First-principles data

BeZrIrAl [#216] by WC => Poisson's ratio νH in the Hill approximation 0.356, longitudinal wave velocity of the polycrystalline aggregate 5.253 km/s, transverse elastic wave velocity in the polycrystal 2.482 km/s, elastic Debye temperature θD 339.0 K
La2Fe2SiGe3 [#2] by GGA-PBEsol => formation energy per atom -0.62 eV atom⁻¹
TiS2 [P63/mmc] by rev-vdW-DF2 => formation energy per atom -1.32 eV atom⁻¹; vs experiment: TiS2 (hexagonal, P-3m1): formation enthalpy = -407.1 kJ/mol (298 K)
Fe7Ga [#139] by r²SCAN (remark: without LO-TO splitting) => top zone-centre optical mode 300 1/cm
Pb4H6Cl10Si4 [#2], at 3 gigapascals by HSE06+D3 => calculated band gap 2.74 eV
Mg4PdZn2 [#166] by DFT-LDA => average DOS within approximately ±0.2 eV of the Fermi level 0.310 states/eV per atom
RhC6N6H3 [#162] by GGA-PBEsol => softest optical mode frequency at q = 0 (negative if unstable) 104.6 1/cm
Cd2Sn2PSb3 [#5], biaxial ε∥ = -2.4%, (001) plane by SOGGA => V/N 30.5 Å3/atom
Nb3In [#223], uniaxial strain ε = +1.5% along [110] by GGA-PBEsol => V/N 18.2 Å3/atom; vs experiment: unstrained Nb3In (Pm-3n): volume = 18.64 Å³/atom (diffraction)
Cs2NaRhF6 [Fm-3m] by DD-r²SCANH => calculated band gap 7.48 eV
CoPdNi4 [#12], uniaxial strain ε = +3% along [100] by r²SCAN => V/N 11.5 Å3/atom
MgCoSn [#129] by r²SCAN (remark: doubtful) => bulk modulus B 71 GPa
lead metaantimonate [#162] by rMS-RPBEl => reciprocal of the direction-averaged inverse hole effective mass 0.658 m₀
TiPtNi2Ge2 [#99] by HSE => calculated band gap 0.00 eV
HfSn2S4Se2 [Cm] by HSE06+D3 => calculated minimum vertical band gap 1.982 eV
TaRu4Al3 [#65] by r²SCAN => V/N 13.9 Å3/atom